Calculated properties

formula, space group, system, theory, remark, calculated bandgap [eV], observed
Cu2O3Sr, Cmmm, -, WC, -, 0.00, -
Mg4Se2Te3Zn, R3m, -, HSE06 hybrid DFT, -, 1.93, -
As2BiGa4P, I-4, -, HSE06 hybrid DFT, -, 0.71, -
AsCSc2, P6_3/mmc, -, GGA-PBEsol, -, 0.00, -
BiFe2O8Sb, Immm, -, HISS, not the ground state; doubtful, 2.73, -
cubic InP, F-43m, "-2.25% biaxial strain in the (110) plane, other dimensions held", HSE06 hybrid DFT, -, 1.59, "unstrained InP (zincblende, F-43m): band gap 1.34 eV (300 K, direct)"
Al2GaInSb4, P-42m, -, HSE06 hybrid DFT, -, 0.92, -
Cs3Rb5Te4, Pm, -, SCAN, -, 2.09, -
Zr2Pt2GeC, R3m, -, r2SCAN meta-GGA, -, 0.40, -
CuPO4, I-4, -, HSE06 hybrid DFT, -, 1.68, -
Ga7Sn3, C2/m, -, GGA-PBEsol, -, 0.00, -
O3SnTi, P2_1/m, -1.2% biaxial strain in the (010) plane, DSH, -, 3.59, "unstrained O3SnTi (R-3): band gap 1.82 eV (powder, diffuse reflectance)"